{"compound": "CaV₃O₅", "space_group": "P2₁/m, no. 11", "method": "r²SCAN+U", "volume [Å3/atom]": 11}
{"compound": "Au2CdIn", "space_group": "Pm", "method": "r²SCAN", "volume [Å3/atom]": 20}
{"compound": "Ba₃ZnB₅O₁₀(PO₄)", "space_group": "Pmn2₁, no. 31", "method": "r²SCAN", "volume [Å3/atom]": 13}
{"compound": "Ca₇Sc₁₆VSe₃₂", "space_group": "C2/m, no. 12", "method": "HSEsol", "volume [Å3/atom]": 24}
{"compound": "Ti₈ON₃", "space_group": "C2/m, no. 12", "method": "PBEsol", "volume [Å3/atom]": 12}
{"compound": "Ba₄Ga₂O₇", "space_group": "P2₁/c, no. 14", "method": "r²SCAN", "volume [Å3/atom]": 17, "experimental value": "volume = 17.47 Å³/atom (diffraction)"}
{"compound": "Be₂Ge₂As₃P", "space_group": "C2, no. 5", "method": "r²SCAN+rVV10", "volume [Å3/atom]": 19}
{"compound": "SrCa₇Sc₁₆Se₃₂", "space_group": "C2/m, no. 12", "method": "HSEsol", "volume [Å3/atom]": 25}
{"compound": "Zr₄CuO₂", "space_group": "R3̄m, no. 166", "method": "r²SCAN", "volume [Å3/atom]": 16}
{"compound": "Ta₃Ru₅B₂", "space_group": "P4/mbm, no. 127", "method": "r²SCAN", "volume [Å3/atom]": 13}
{"compound": "CuZn₂AlSe₄", "space_group": "I4̄2m, no. 121", "method": "r²SCAN", "volume [Å3/atom]": 22}
{"compound": "Al₂O₃", "space_group": "Pbcn, no. 60", "method": "r²SCAN", "volume [Å3/atom]": 8, "experimental value": "Al2O3 (R-3c): volume = 8.48 Å³/atom (diffraction)"}
{"compound": "CuV₂Te₄", "space_group": "Pm, no. 6", "method": "r²SCAN", "volume [Å3/atom]": 25}
{"compound": "NbRhTe₅", "space_group": "Cmcm, no. 63", "method": "r²SCAN+rVV10", "volume [Å3/atom]": 27}
{"compound": "In₃GeO₆", "space_group": "Cmc2₁, no. 36", "method": "r²SCAN", "volume [Å3/atom]": 13}
{"compound": "Sc3SiTe2", "space_group": "P-3m1", "method": "r²SCAN", "volume [Å3/atom]": 24}